DFT results

When SrSc2S4 (space group I422, tetragonal) (lattice parameters set to SrAl2S4 values) is calculated with r2SCAN, the static k value is 10.5.
We ran r2SCAN+D3(BJ) on tin disulfide (space group R-3m, rhombohedral) (remark: doubtful) and found that its lattice thermal conductivity (κ_xx + κ_yy + κ_zz)/3 at 300 K is 9.881 W/m-K, its κ_L (⊥ c, 300 K) is 14.33 W/m-K, its lattice thermal conductivity κ_L along c at 300 K is 0.991 W/m-K and its mean phonon thermal conductivity κ_ph at 300 K, excluding phonon-isotope scattering is 10.12 W/m-K. When SnS2 (P-3m1) is measured, the thermal conductivity is 3.45 W/(m K) (nanostructure, 16 nm, in the basal plane, 295 K, microfabricated thermoelectric measurement platform).
We ran HSE06+D3 on Hg3Ga3Te2SeI3 (space group P31m, trigonal) and found that its computed bandgap energy is 1.54 eV.
When Ba2TlIO6 (space group R-3, rhombohedral) is calculated with MS-PBEl, the harmonic average of the effective mass of holes over crystal directions is 1.253 mₑ.
When Sc7InO12 (space group Pm, monoclinic) is calculated with HSE06 (remark: doubtful), the harmonic average of the effective mass of holes over crystal directions is 1.020 mₑ.
When Zn3AsCl2I (space group Pm, monoclinic) is calculated with PBEsol, the harmonic average of the effective mass of holes over crystal directions is 0.293 mₑ, the Voigt–Reuss–Hill shear modulus is 13.74 GPa, the Hill Young's modulus E_H is 35.26 GPa, the ν (Hill average) is 0.283 and the polycrystalline P-wave velocity is 3.300 km s⁻¹.
We ran SevenNet-l3i5 (machine-learned potential) on BaPO3 (space group Fm-3m, cubic) (remark: without LO-TO splitting) and found that its highest-frequency Γ mode without LO–TO splitting is 722 cm-1.
We ran PET-MAD-S 1.6+D3(BJ) (machine-learned potential) on Al4Te3SeAt4 (space group P1, triclinic) (external pressure of 2 GPa) (remark: without LO-TO splitting) and found that its highest-frequency Γ mode without LO–TO splitting is 392 cm-1.